Simulation summary

Compound & Symmetry & Method & Volume [Å³/atom] & observed \\
\hline
2-manganese tetraphosphide & - & optB88-vdW & 14.9 & volume 14.61 Å³/atom (diffraction) \\
dithorium trisulfide (Th$_2$S$_3$) & Pnma & optB86b-vdW & 23.0 & volume 23.61 Å³/atom (diffraction) \\
Sr2SnSe5 & P21212 & r2SCANh & 27.6 & volume 26.77 Å³/atom (293 K, diffraction) \\
cubic perovskite barium titanium oxide & - & rev-vdW-DF2 & 12.8 & volume 13.61 Å³/atom (diffraction) \\
L12 Fe$_3$Pt & - & LDA & 11.3 & volume 12.97 Å³/atom (diffraction) \\
monoclinic double perovskite NbO$_6$Sr$_2$Yb & - & PBE & 14.2 & volume 13.83 Å³/atom (295 K, diffraction) \\
defect chalcopyrite mercury gallium sulfide & I-4 & LDA & 21.4 & volume 22.21 Å³/atom (diffraction) \\
chalcopyrite copper gallium disulfide & I-42d & r²SCAN & 18.6 & volume 18.75 Å³/atom (diffraction) \\
AlCa$_2$NbO$_6$ & P2$_1$/c & HSE06 & 11.0 & - \\
CaP$_2$Zn$_2$ & P-3m1 & MS2 & 18.8 & volume 19.31 Å³/atom (diffraction) \\
NaFeO2 & Pna21 & r2SCAN+D3 & 13.3 & volume 13.60 Å³/atom (diffraction) \\
HoIr & Pm-3m & PBE+D3 & 19.2 & volume 19.36 Å³/atom (diffraction) \\
Cl$_7$Nb$_3$Se$_5$ & P2$_1$/m & LAK & 26.7 & volume 24.81 Å³/atom (diffraction) \\
Pd2MnSn & Fm-3m & AM05 & 15.7 & volume 16.25 Å³/atom (diffraction) \\
barite-type potassium chlorate(VII) & - & PBE & 16.5 & volume 14.80 Å³/atom (120 K, diffraction) \\
alpha-beryllium dihydride & - & LAK & 8.1 & volume 8.09 Å³/atom (diffraction) \\